Calculated properties

TiSnS4, sheet; HSEsol; calculated band gap Eg: 0.75 eV
MgCdZn2O4 (space group Amm2), -1.2% biaxial strain in the (001) plane; DFT-PBE (remark: doubtful); ε(0): 9.6
15R-ZnS, initial symmetry R3m, configuration 2; DFT-PBEsol; volume: 19.1 A^3/atom; vs experiment: volume 19.85 Å³/atom (15-layer polytype, diffraction)
K2TaNbO6 (space group P4/mmm, tetragonal), +1% (110) biaxial strain; DFT-PBEsol; length of lattice vector a: 3.995 Å; c-axis length: 8.056 Å; theoretical density: 5.787 g/cm³; mean distance to the closest neighbouring atom: 2.161 Å; minimum first-shell coordination distance d_min of K: 2.801 Å; maximum first-shell K–neighbour separation r_max: 2.848 Å
InScO3 (space group R-3, rhombohedral); DFT-PBEsol; volume: 12.2 A^3/atom
ordered CsI0.5Br0.5 (space group Fm-3m, cubic), under biaxial strain of +1.6% in the (001) plane, other dimensions fixed; PBEsol0; calculated band gap Eg: 5.67 eV
MnO (space group R-3m, rhombohedral); DFT (r2SCAN); net magnetic moment μ: 0.00 μB per atom
Zn2Al5 (space group C2/m, monoclinic), +1.5% (001) biaxial strain; DFT-PBE (remark: doubtful); strain energy: 2.543 meV atom⁻¹
MgGeN2 (space group R3m, rhombohedral); DFT-PBEsol; minimum optical phonon frequency ω_min at the Γ point (imaginary modes negative): 150.9 cm^-1
CdB2ZrO6 (space group R-3, rhombohedral), -1% (0001) biaxial strain; MACE-MPA-0 (machine-learned potential); volume: 11.3 A^3/atom
AuNbP2 (space group R-3m, rhombohedral); DFT (LDA); density of states N(E) averaged over approximately EF ± 0.2 eV: 0.403 states/eV per atom; average electron speed at the Fermi level: 3.747 10⁵ m/s
Sr2WO5 (space group Pnma, orthorhombic), +1% (001) biaxial strain; DFT-PBE; length of lattice vector a: 7.403 Å; b-axis lattice constant: 5.656 Å; c-axis length: 10.96 Å; theoretical density: 6.352 g/cm³; mean distance to the closest neighbouring atom: 2.060 Å; minimum first-shell coordination distance d_min of O: 1.851 Å
B2 TiRh (space group Pm-3m); PET-OMat-S (machine-learned potential) (remark: doubtful: the cell is unstable against strain in DFT); elastic modulus C11: 109.0 GPa; elastic modulus C12: 214.5 GPa; elastic modulus C44: 50.28 GPa
SmMn2Si2 (space group I4/mmm, tetragonal); DFT-PBEsol; volume: 15.6 A^3/atom
K4ZnP2 (space group C2221), +3% biaxial strain in the (001) plane; HSE06@PBE; calculated lowest direct bandgap: 1.668 eV
MgO (space group Fm-3m); rev-vdW-DF2; electron band mass: 0.35 mₑ